r²SCAN+rVV10 predicts that tiemannite (HgSe) has an E_f of -0.23 eV atom⁻¹. In experiments on it, the formation enthalpy is -60 kJ/mol (α, 298.15 K, third-law evaluation, gas flow vapour pressure).
r²SCAN+rVV10 predicts that Hg1 Mo1 N2 [P6_3/mmc, hexagonal] has a cell volume per atom of 12.5 A^3/atom.
r²SCAN+rVV10 gives Bi2 Er6 Mn1 [P-62m, hexagonal] (remark: 4f moments left out) a largest local moment of 3.61 μB, a saturation magnetisation μ_0M_s of 0.05 T, an absolute DOS spin polarization at EF of 17 % and an E(lowest non-FM order) − E(FM) of 59 meV per magnetic atom.
r2SCAN gives Mg1 P4 [P2_1/c, monoclinic] an electronic dielectric permittivity εel (r2SCAN meta-GGA) of 9.12.
r²SCAN+rVV10 predicts that ordered Mg0.6Cd0.4Se [I-4m2, tetragonal] has a total magnetic moment per atom of 0.00 μ_B/atom.
r2SCAN gives La3Ac [I4/mmm] a total magnetic moment per atom of 0.00 μ_B/atom.
r2SCAN gives Al3 Fe4 Si1 [P-1, triclinic] a calculated VBM–CBM gap of 0.00 eV.
RPBE predicts that K1 Na2 [Fd-3m, cubic] has an adsorption energy of CO calculated with the RPBE functional of -0.15 eV, an adsorption energy of COOH calculated with the RPBE functional of -0.99 eV and an E_ads(CO) − E_ads(COOH) (RPBE) of 0.83 eV.
r2SCAN gives the (001) surface of Ti4NiC2 [Cmcm] (no spin) a surface energy per unit area of 2.44 J m⁻².
r²SCAN+rVV10 predicts that As3 Li1 Sn2 [Cc, monoclinic] has a cell volume per atom of 26.4 A^3/atom.
r2SCAN gives a (100)-oriented surface of Al1 Na1 P2 S6 [Fdd2, orthorhombic] (remark: perhaps lowered by a distortion) a surface energy per unit area of 0.23 J m⁻².
r²SCAN+U predicts that Ca2 F6 Mn1 [I4/mmm, tetragonal] has a total magnetic moment per atom of 0.00 μ_B/atom.
PBEsol gives Pt15 Ru1 Si8 [F-43m, cubic] a cell volume per atom of 15.1 A^3/atom.
r2SCAN gives Ba1 O7 P2 Zn1 [P-1, triclinic] a cell volume per atom of 13.1 A^3/atom. Experimentally, it has a volume of 13.01 Å³/atom (diffraction).
r2SCAN gives monoclinic InGaO3 a volumetric mass density of 6.26 g/cm3, an energy relative to competing phases of -1 meV atom⁻¹ and an atomisation energy per atom of 4.72 eV atom⁻¹.
r2SCAN gives Ir1 V1 Zr1 [Amm2, orthorhombic] an E_f of -0.67 eV atom⁻¹.
r²SCAN+rVV10 predicts that a (110)-oriented surface of Ge1 Li2 Pb1 S4 [I-42m, tetragonal] has a surface energy per unit area of 0.58 J m⁻².
HSEsol predicts that Na1 P8 S32 Sn8 Tl7 [P1, triclinic] has a calculated fundamental gap including spin–orbit effects of 2.11 eV, a volumetric mass density of 4.46 g/cm3 and an energy relative to competing phases of 6 meV atom⁻¹.
r2SCAN gives a (107)-oriented surface of Nb2 Ta5 [I4/mmm, tetragonal] a surface energy per unit area of 2.48 J m⁻².
r2SCAN gives beta-HfMo2O8 a shear modulus μ of 48 GPa and an elastic modulus (E) of 126 GPa.
HSE06 with spin-orbit coupling where it matters, at 300 K predicts that 3C-GaP has a density of states effective mass of holes calculated with the HSE06 hybrid functional of 0.88 mₑ.
r2SCAN predicts that the (11-20) surface of CaPd2Al3 [P6/mmm] has a WF of 3.96 eV.
r²SCAN+D4 gives C3 Y3 Zn1 [Pmma, orthorhombic] a shear modulus μ of 51 GPa and an elastic modulus (E) of 128 GPa.
r2SCAN gives ordered Hf1.5Zr0.5N [C2/m, monoclinic] a volumetric mass density of 11.54 g/cm3, an energy relative to competing phases of 10 meV atom⁻¹, an atomisation energy per atom of 7.13 eV atom⁻¹ and a density of states at the Fermi level of 0.74 per eV per atom.